Nb<sub>2</sub>SrBaO<sub>6</sub> (Fm-3m, no. 225); CHGNet 0.3.0 (machine-learned potential); mean atomic volume 14 Å³/atom
CdSnS2 (P4/nmm); LDA (remark: without LO-TO splitting); highest Γ-point phonon frequency 288 1/cm
TaMnRhAl (F-43m), on the lattice of TaMnCoAl; PET-OMat-S (machine-learned potential); VRH shear modulus G 144.4 GPa; isotropic Young's modulus in the Voigt–Reuss–Hill (VRH) scheme 372.4 GPa; elastic constant C<sub>11</sub> 484.9 GPa; elastic constant C<sub>12</sub> 199.3 GPa; elastic constant C<sub>44</sub> 145.5 GPa; Hill-averaged Poisson ratio 0.289
Ca3MnO4 (Pm-3m); PBEsol; enthalpy of formation -2.6 eV atom⁻¹
Zr<sub>2</sub>PbCGe<sub>2</sub> (I-4m2, no. 119); PBE (remark: doubtful); density of states within about 0.2 eV of the Fermi energy 0.464 states/eV per atom
ZrSi (Cmmm); PBE; theoretical density 5.429 g/cm³; mean nearest-neighbour (NN) spacing 2.741 Å; unit cell dimension a 3.927 Å; cell length b 4.858 Å; cell parameter along the c axis 3.825 Å; ⟨d⟩ from the Zr site to its 12 NNs 2.986 Å [experimental value: ZrSi (B27, Pnma): density 5.69 g/cm³ (calculated from X-ray cell)]
pyrochlore Zr<sub>2</sub>Lu<sub>2</sub>O<sub>7</sub>; PBEsol; unit cell dimension a 10.35 Å; theoretical density 7.726 g/cm³; mean nearest-neighbour (NN) spacing 2.116 Å
WNbMoTaN<sub>4</sub> (Pmm2, no. 25), shear strain of +3% between the [100] and [010] directions; CHGNet 0.3.0 (machine-learned potential); elastic strain energy 1.894 meV per atom; τ<sub>shear</sub> 1.796 GPa
zincblende niobium nitride; PBEsol; density of states within about 0.2 eV of the Fermi energy 0.668 states/eV per atom; total energy with respect to the NaCl-type structure 330.6 meV per atom
lanthanum oxyfluoride (LaOF) (F-43m, no. 216); HSE06@PBE; calculated lowest direct bandgap 7.131 eV
ZnSn<sub>3</sub>O<sub>4</sub> (Cmmm, no. 65); LAK; density of states within about 0.2 eV of the Fermi energy 0.248 states/eV per atom
Sn<sub>2</sub>In<sub>3</sub> (Fmmm, no. 69); PBEsol; density of states within about 0.2 eV of the Fermi energy 0.508 states/eV per atom
L10 PdFe (P4/mmm), spins ferromagnetic; PBEsol; density of states within about 0.4 eV of the Fermi energy 0.744 states/eV per atom; spin polarisation of the electronic states near the Fermi level -58.38 %; largest local spin magnetic moment μ<sub>spin</sub> 2.869 μ_B [experimental value: PdFe (P4/mmm): ordered moment 3.01 μB (for Fe, extrapolated from room temperature to 0 K, by neutron diffraction)]
Sn<sub>2</sub>HfPb<sub>3</sub>O<sub>9</sub> (Cmmm, no. 65); r²SCAN; enthalpy of formation -2.0 eV atom⁻¹
WZrCB (R3m, no. 160), shear strain of +0.75% between the [0001] and [1-100] directions; PET-OMat-S (machine-learned potential); elastic strain energy 0.441 meV per atom; τ<sub>shear</sub> 1.592 GPa
manganese telluride (MnTe) (P6<sub>3</sub>/mmc, no. 194); PBEsol (remark: not the ground state; doubtful); mean atomic volume 20 Å³/atom [experimental value: MnTe (Fm-3m): volume 26.73 Å³/atom (diffraction)]
lithium tetrachloroaluminate (LiAlCl<sub>4</sub>) (P-42c, no. 112); PET-OMat-S (machine-learned potential); min. optical phonon freq. at Γ (imag. as negative) 48.23 1/cm
CrHf<sub>2</sub>Ti<sub>3</sub>N<sub>6</sub> (P-6, no. 174); PBE (remark: doubtful: it includes the strain energy of another functional's geometry); enthalpy of formation -1.4 eV atom⁻¹
CdBe<sub>3</sub>O<sub>4</sub> (Pm, no. 6), +1.5% isotropic strain within the (001) plane; PBEsol; distance from Cd to its farthest first-shell neighbor 2.192 Å; ε<sub>zz</sub> (z normal to the (001) plane) -1.247 %
InAgBa<sub>6</sub> (P-6m2, no. 187), under 1.5 GPa pressure; PBEsol; unit cell dimension a 7.803 Å; theoretical density 5.681 g/cm³; distance from In to its farthest first-shell neighbor 3.904 Å; relative change in volume ΔV/V<sub>0</sub> -7.958 %
alpha-titanium (P6<sub>3</sub>/mmc, no. 194); PBE; K<sub>0</sub> 113 GPa [experimental value: bulk modulus 109.4 GPa (isothermal, piston-cylinder compression)]
Zn<sub>2</sub>SSe (R3m, no. 160); PBE+D3(BJ); enthalpy of formation -0.8 eV atom⁻¹
Sn<sub>2</sub>SbAuSe<sub>5</sub> (P3m1, no. 156); PET-OMAD-S (machine-learned potential); min. optical phonon freq. at Γ (imag. as negative) 32.25 1/cm
Ge3SSeTe (#8), +1.6% uniaxial strain parallel to [001]; PET-OMAD-S (machine-learned potential); elastic strain energy 0.555 meV per atom; applied uniaxial stress (σ > 0 for tension) 0.499 GPa